Computed values

Formula; Symmetry; System; Method; Result; experiment
NiIrSb2; #164; -; r²SCAN; heat of formation -0.27 eV/atom; -
Na5WSbSe8; #43; -; r2SCAN+rVV10; K_0 20 GPa; -
KB4C2N3; #38; neutral N-site vacancy (V_N); r²SCAN; change in net spin moment caused by a single vacancy 1 μ_B; -
CdZnBe3S5; P21; P on S's site; the study of a defect (r2SCAN+rVV10, along one configuration coordinate); "width of the acceptor-related luminescence band at room temperature 0.37 eV; defect Huang-Rhys factor S 7.9"; -
In8As7NS32; P-4; -; r2SCAN+rVV10; "modulus of rigidity (G) 12 GPa; Young's modulus 32 GPa"; -
bismuth orthophosphate; #141; -; DD-RSH-CAM with spin-orbit coupling; theoretical bandgap energy 6.17 eV; BiPO4 (P21/c): optical gap 3.8 eV (from a Tauc plot for an indirect gap, at an unstated temperature, by diffuse reflectance, on a powder)
Sr2ZnGe2OSe6; #113; -; HSE; theoretical bandgap energy 2.46 eV; -
Pt2Te; #194; -; r²SCAN; "crystal density 14.65 g/cc; decomposition energy ΔE_d (compound minus competing phases) 65 meV/atom; E_coh per atom 4.73 eV/atom; electronic density of states at the Fermi level N(E_F) 0.50 per eV per atom"; -
Sr3Sc2O5Te; #123; -; r2SCAN+rVV10; K_0 92 GPa; -
TiHg; #129; -; r²SCAN; "modulus of rigidity (G) 38 GPa; Young's modulus 101 GPa"; -
CuMg8Hg6MoTe16; #8; -; r2SCAN+rVV10; heat of formation -0.51 eV/atom; -
LiCdAlTe3; #20; -; r2SCAN+rVV10; cell volume per atom 31.2 Å^3/atom; -